* Cu, +5.4% shear strain between [001] and [110]: SCAN+rVV10 density of states within about 0.2 eV of the Fermi level 0.281 states/eV per atom, mean Fermi velocity 11.46 10⁵ m/s, Drude plasma energy (mean over directions) 9.400 eV, resistivity times mean free path, ρλ (mean over directions) 6.430 10⁻¹⁶ Ω m², shear stress 6.060 GPa [measured: unstrained Cu (Fm-3m): plasma energy 8.8 eV (Drude fit to optical data)]
* ZrIn₃ in I4/mmm, -1.2% biaxial strain in the (001) plane: HSE (remark: without LO-TO splitting) highest zone-center phonon frequency 197 cm⁻¹
* Ta₂SiP₃ in P-4m2: MACE-MPA-0 (machine-learned potential) (remark: without LO-TO splitting) highest zone-center phonon frequency 267 cm⁻¹
* BaSrMg₄Ag₆ in P6/mmm, +3% biaxial strain in the (10-10) plane: HSE density of states within about 0.4 eV of the Fermi level 0.403 states/eV per atom
* FeIr₇ in Fm-3m, at 5 GPa: HSE (remark: not the ground state) volume 13.7 Å³ per atom
* Sr₂TeCl₂ in P-3m1: WC volume 31.0 Å³ per atom
* Sc₂In₂GaN₅ in C2/m: r²SCAN mean distance from the Ga site to its 6 nearest neighbours 2.196 Å
* LaRh₂Si₂N in I4/mmm, +1.5% biaxial strain in the (100) plane: r²SCAN density of states within about 0.2 eV of the Fermi level 0.347 states/eV per atom, energy relative to the unstrained cell 6.160 meV/atom, mean in-plane stress, positive in tension 4.112 GPa
* Mg₆Ga₃Si₂Ge in C2, -1.6% biaxial strain in the (001) plane: GGA-PBEsol density of states within about 0.4 eV of the Fermi level 0.224 states/eV per atom, energy relative to the unstrained cell 4.277 meV/atom, mean in-plane stress, positive in tension -2.297 GPa
* NiPSe in P3m1, on the lattice of NiPTe: rVV10 (remark: without LO-TO splitting) highest zone-center phonon frequency 267 cm⁻¹
* InGa₅P₃Sb₃ in P3m1: PET-OMat-S (machine-learned potential) elastic constant C44 20.79 GPa, Poisson's ratio (Hill average) 0.289, Vickers hardness (empirical estimate) 3.762 GPa, longitudinal speed of sound in a polycrystal 4.160 km/s, transverse speed of sound in a polycrystal 2.264 km/s, elastic Debye temperature 253.1 K
* CaPbCdO₂ICl in Cm: r2SCAN+rVV10 formation energy -1.84 eV per atom
* Mg₂Pd in P-3m1: PET-OMat-S (machine-learned potential) bulk modulus 63 GPa
* MnAl in Pm-3m, +1.6% biaxial strain in the (110) plane: M06-SX calculated band gap 0.00 eV
* V₆WPt in I4/mmm: HSE calculated band gap 0.00 eV
* ZrIrSb in F-43m, -3.6% biaxial strain in the (001) plane: HSE calculated smallest direct gap 2.522 eV [measured: unstrained ZrIrSb (F-43m): smallest direct gap 1.9 eV (powder, diffuse reflectance)]
* SrZnSn in P6₃/mmc: PET-OMAD-S (machine-learned potential) lowest optical phonon at the zone centre (negative if imaginary) 45.04 cm⁻¹
* CaZrP2 in R-3m: r²SCAN lattice constant a 3.859 Å, lattice constant c 19.82 Å, density 3.766 g/cm³, mean distance to the nearest neighbour 2.727 Å
* Ba2OsBiO6 in R-3, -1.5% uniaxial strain along [1-100]: GGA-PBEsol (remark: not the ground state; doubtful: the cells may differ in a second way, such as a distortion that only some of them made, so their differences needn't come from the stated change) lowest optical phonon at the zone centre (negative if imaginary) 17.99 cm⁻¹
* NbMoCu in P4/nmm: PET-OMat-S (machine-learned potential) lowest optical phonon at the zone centre (negative if imaginary) 88.55 cm⁻¹
* Pb₃Zn₂STe₄ in Cm: HSE calculated smallest direct gap 1.433 eV, hole mass (harmonic mean over directions) 0.729 m_e
* Ba₂ZrPbO₆ in I4/m: DFT-LDA (remark: doubtful) hole mass (harmonic mean over directions) 2.675 m_e
* TaNbRu₄Pt₂ in I4/mmm: SevenNet-0 (machine-learned potential) lowest optical phonon at the zone centre (negative if imaginary) 47.72 cm⁻¹
* Na₂Fe₂OSe₂ in I4/mmm: GGA-PBEsol formation energy -0.75 eV per atom